Calculated properties

LAK gives hexagonal TiB2 a cell volume per atom of 8.6 Å³ per atom. As measured, it has a volume of 8.59 Å³/atom (diffraction). HSEsol predicts that LaIr2 (Fd-3m) has a cell volume per atom of 18.4 Å³ per atom. Measurements on it find a volume of 18.92 Å³/atom (diffraction). r2SCAN+D3 gives CsCl-type PdIn a cell volume per atom of 17.1 Å³ per atom. RPBE gives chalcopyrite AgGaSe2 (I-42d) a cell volume per atom of 26.9 Å³ per atom. Experimentally, it has a volume of 24.42 Å³/atom (diffraction). SCAN predicts that demicheleite-(I) (BiSI) (Pnma) has a cell volume per atom of 32.1 Å³ per atom. When it is measured, the volume is 29.62 Å³/atom (diffraction). PET-OMat (a learned potential that was trained on PBE), at its own relaxed structure and not DFT's predicts that delta-TiH2 (Fm-3m) has a cell volume per atom of 7.2 Å³ per atom. Measurements on it find a volume of 7.42 Å³/atom (diffraction). PBE predicts that Na3Li(SO4)2·6H2O (R3c) has a cell volume per atom of 10.1 Å³ per atom. optB86b-vdW predicts that SbF3 (Ama2) has a cell volume per atom of 16.0 Å³ per atom. Measurements on it find a volume of 16.76 Å³/atom (diffraction). r²SCAN gives half-Heusler LiZnN a cell volume per atom of 9.6 Å³ per atom. Experimentally, it has a volume of 9.67 Å³/atom (diffraction). vdW-DF2 gives InSb2Se4Br (C2/m) a cell volume per atom of 32.0 Å³ per atom. Experimentally, it has a volume of 27.35 Å³/atom (293 K, diffraction). r²SCAN predicts that Cs2Hg6S7 (P42nm) has a cell volume per atom of 28.1 Å³ per atom. Experimentally, it has a volume of 27.62 Å³/atom (215 K, diffraction). PBE0 predicts that delta-HfN has a cell volume per atom of 11.6 Å³ per atom. Experimentally, it has a volume of 11.53 Å³/atom (diffraction). r²SCAN gives rhombohedral CsGeI3 a cell volume per atom of 44.7 Å³ per atom. Experimentally, it has a volume of 42.79 Å³/atom (293 K, diffraction). vdW-DF3-opt2 predicts that Sr2Si5N8 (Pmn2_1) has a cell volume per atom of 12.2 Å³ per atom. r2SCAN+rVV10 gives chalcopyrite AgInSe2 a cell volume per atom of 27.6 Å³ per atom. Experimentally, AgInSe2 (I-42d) has a volume of 27.27 Å³/atom (diffraction). revTPSS predicts that rutile NiF2 has a cell volume per atom of 11.2 Å³ per atom. In the lab, NiF2 (P42/mnm) shows a volume of 11.12 Å³/atom (diffraction). PBEsol predicts that stannite Cu2ZnGeSe4 (I-42m) has a cell volume per atom of 21.4 Å³ per atom. Measurements on it find a volume of 21.73 Å³/atom (diffraction). rev-vdW-DF2 gives CrF2 (P21/c) a cell volume per atom of 13.2 Å³ per atom. In the lab, CrF2 (P21/c) shows a volume of 12.96 Å³/atom (diffraction). revPBE+D3 predicts that Li2In2SiS6 (Cc) has a cell volume per atom of 20.6 Å³ per atom. When it is measured, the volume is 21.87 Å³/atom (296 K, diffraction). vdW-DF2 gives LiSrBO3 (P21/c) a cell volume per atom of 12.4 Å³ per atom. In the lab, it shows a volume of 11.64 Å³/atom (diffraction). HSE06+D3 predicts that hcp Er has a cell volume per atom of 29.8 Å³ per atom. In experiments on it, the volume is 30.50 Å³/atom (43 K, diffraction). PBE+D3 gives tetragonal spinel LiZnNbO4 a cell volume per atom of 11.1 Å³ per atom. Measurements on it find a volume of 11.07 Å³/atom (293 K, diffraction). BLYP gives RhSi (P2_1/c) a cell volume per atom of 14.4 Å³ per atom. Experiment gives it a volume of 13.04 Å³/atom (diffraction). r2SCAN+D4 predicts that TaNi3 (P2_1/m) has a cell volume per atom of 11.9 Å³ per atom. When TaNi3 (Pmmn) is measured, the volume is 12.34 Å³/atom (diffraction). rev-vdW-DF2 gives TlBiS2 (R-3m) a cell volume per atom of 27.1 Å³ per atom. In experiments on it, the volume is 26.59 Å³/atom (295 K, diffraction). vdW-DF2 predicts that monoclinic Cu2SnS3 has a cell volume per atom of 22.7 Å³ per atom. As measured, it has a volume of 20.11 Å³/atom (diffraction). OFR2 predicts that PtS (P42/mmc) has a cell volume per atom of 18.5 Å³ per atom. Experiment gives it a volume of 18.36 Å³/atom (diffraction). revPBE predicts that CaMn2O4 (Pbcm) has a cell volume per atom of 11.8 Å³ per atom. When it is measured, the volume is 10.64 Å³/atom (2 K, diffraction). HSE06 gives NbS2Cl2 (C2/m) (remark: it relaxed far from the starting structure) a cell volume per atom of 26.2 Å³ per atom. Experiment gives it a volume of 21.75 Å³/atom (diffraction). HSE06 predicts that Na2SiO3 (Cmc2_1) has a cell volume per atom of 12.9 Å³ per atom. In the lab, Na2SiO3 (Cmc21) shows a volume of 12.58 Å³/atom (diffraction). PBEsol predicts that antifluorite Mg2Si has a cell volume per atom of 21.1 Å³ per atom. In the lab, it shows a volume of 21.34 Å³/atom (diffraction). HSE06 gives Ba2In2Se5 (Pbca) a cell volume per atom of 31.7 Å³ per atom. Experimentally, it has a volume of 30.57 Å³/atom (diffraction).